Simulation summary

Co4VTa in F-43m / DFT (LDA) / average DOS within approximately ±0.2 eV of the Fermi level: 1.781 states/eV per atom / maximum site-projected spin moment: 0.000 μB
B2NP in R3m, -1.6% (0001) biaxial strain / PET-OMAD-S (machine-learned potential) (remark: without LO-TO splitting) / highest-frequency Γ mode without LO–TO splitting: 1000 1/cm
Fe4MnTa in P63mc / DFT-PBEsol / average DOS within approximately ±0.4 eV of the Fermi level: 1.228 states/eV per atom / degree of spin polarisation around E_F: -7.84 % / maximum site-projected spin moment: 3.000 μB
rhombohedral perovskite CsGeI3, (11-20) plane strained biaxially by +1%, remaining dimensions unchanged / optB86b-vdW / calculated bandgap energy: 0.84 eV [experimental value: unstrained CsGeI3 (R3m): band gap = 1.6 eV]
AlIn4GaTe3Se3, sheet, -0.75% biaxial strain in its plane / DFT-PBEsol / E(ε) − E(0): 1.182 meV/atom / mean in-plane 2D stress (positive = tensile): -0.550 N/m
WO3 in P4/nmm, -3% biaxial strain in the (001) plane, other dimensions held / DFT (LDA) (remark: doubtful) / directionally averaged hole effective mass (harmonic mean): 1.572 m0
Al5BN6 in R3 / DFT-PBEsol / calculated minimum direct energy gap: 4.326 eV
PtTi3Si4 in Pm / PET-OMAD-S (machine-learned potential) (remark: without LO-TO splitting) / highest-frequency Γ mode without LO–TO splitting: 457 1/cm
zinc-blende GaSb in F-43m / DFT-PBE / bulk modulus B_0: 44 GPa [experimental value: bulk modulus = 56.4 GPa (single crystal, 298 K, from single-crystal elastic constants)]
ScGaB2N4 in Amm2, +0.5% uniaxial strain along [010] / AM05 / volume: 9.0 Å3/atom
V2Y2O3S3 in P-4m2 / DFT-PBEsol (remark: doubtful) / maximum site-projected spin moment: 1.192 μB
RuWP2Br2 in P-6m2 / rev-vdW-DF2 / density: 7.322 g cm⁻³ / average distance from each atom to its closest neighbor: 2.524 Å / cell parameter a: 3.353 Å / lattice parameter c: 11.80 Å / mean distance d_avg of the 6 nearest atoms from the Ru site: 2.603 Å
TaSeS in P-6m2 / PBE+D3(BJ) / ΔE_f: -0.99 eV/atom
Bi3Sb in R3m, +1.5% biaxial strain in the (0001) plane / PBEsol+D3(BJ) / volume: 32.6 Å3/atom
CSi7 in Pm, -4.5% uniaxial deformation along [100], cell otherwise fixed / DFT-PBE / average DOS within approximately ±0.2 eV of the Fermi level: 0.093 states/eV per atom / E(ε) − E(0): 29.59 meV/atom / uniaxial stress σ (positive in tension): -12.09 GPa
HgNiLaSi in Cmmm, +2% (001) biaxial strain / DFT-PBE / maximum first-shell bond length around silicon: 2.529 Å / out-of-plane strain ε_⊥ for the (001) orientation: -2.028 %